DFT results

According to DFT-LDA, Co$_2$PdFe intermetallic (P2$_1$/m, no. 11) (-2.25% (001) biaxial strain) has a DOS near E$_F$ (about ±0.2 eV) of 1.113 states/eV per atom, a degree of spin polarisation around E$_F$ of -59.04 % and a highest spin moment of any atom of 2.460 Bohr magnetons.
According to PBE+D3(BJ), chromium bromide (CrBr$_2$) (P4$_2$/mnm, no. 136) has a formation energy from the elements of -0.84 eV per atom. When CrBr2 (monoclinic, C2/m) is measured, the formation enthalpy is -72.2 kcal/mol (298 K).
According to WC, cadmium zinc sulfide (CdZnS$_2$) (P3m1, no. 156) has a calculated E$_g$^dir of 1.164 eV.
According to DFT (PBEsol), chromium molybdenum nitride (CrMoN$_2$) (P-3m1, no. 164) (+1% (0001) biaxial strain) has an a-axis lattice constant of 2.794 Å, a unit cell dimension c of 5.325 Å, a crystallographic density D$_x$ of 8.119 g/cm3, a mean nearest-neighbour (NN) spacing of 2.061 Å, a shortest Mo–neighbor distance in the first coordination shell of 2.155 Å and a maximum distance from Mo to its first-shell neighbors of 2.155 Å.
According to HSEsol, HgMgH$_3$F (Amm2, no. 38) has a calculated E$_g$^dir of 1.465 eV.
According to PBE+D3(BJ), strontium iodide (SrI$_2$) (Fm-3m, no. 225) (-1.5% (001) biaxial strain) (remark: doubtful) has an average electron effective mass of 0.52 m0.
At the DFT-LDA level, GeSb$_2$Se$_2$Te$_2$ (Imm2, no. 44) shows a formation energy from the elements of -0.05 eV per atom.
At the DFT-LDA level, tungsten tin sulfide (W$_3$SnS$_8$) (P-6m2, no. 187) shows a DOS near E$_F$ (about ±0.4 eV) of 0.096 states/eV per atom.
At the r2SCAN meta-GGA level, Zr$_6$CN$_5$ (P2/m, no. 10) shows an a-axis lattice constant of 5.653 Å, a b of 3.260 Å, a unit cell dimension c of 7.972 Å, a crystallographic density D$_x$ of 7.114 g/cm3, a mean nearest-neighbour (NN) spacing of 2.290 Å and a conventional unit cell angle β of 90.02 °.
According to revPBE, TaW$_3$ intermetallic (Pm-3n, no. 223) has a calculated band gap E$_g$ of 0.00 eV.
At the GW (G0W0 from PBE) level, rhombohedral TiBaO$_3$ shows a calculated E$_g$^dir of 4.065 eV. In the lab, TiBaO3 (tetragonal, P4mm) shows a smallest direct gap of 3.05 eV (single crystal, 298 K, from k^2 extrapolation, optical absorption edge).
According to DFT (PBE), CoRuCu intermetallic (I4mm, no. 107) has a DOS near E$_F$ (about ±0.2 eV) of 1.198 states/eV per atom, a mean carrier speed at the Fermi energy of 2.862 10⁵ m/s, a degree of spin polarisation around E$_F$ of -0.07 %, a highest spin moment of any atom of 0.531 Bohr magnetons, a polarization-averaged intraband plasma energy of 5.160 eV and an intraband plasma frequency ω$_p$ (E ∥ ab) of 5.557 eV.
At the PBE+U level, thallium indium chromium oxide (Tl$_2$In$_2$Cr$_2$O$_7$) (P-3m1, no. 164) shows a calculated gap between occupied and unoccupied bands at the sampled k-points (may overestimate the band gap, reported as 0 below 0.1 eV) of 0.00 eV.
According to PBE+U, V2Rh4O9 (Pbam) has a net magnetic moment μ of 0.40 Bohr magnetons per atom.
At the DFT (PBEsol) level, hcp Pd (P6$_3$/mmc, no. 194) shows a volume per atom of 14.6 Å³/atom. In the lab, Pd (Fm-3m) shows a volume of 14.75 Å³/atom (diffraction).
According to DFT (PBEsol), silver selenide (AgSe) (F-43m, no. 216) has a calculated band gap E$_g$ of 0.00 eV.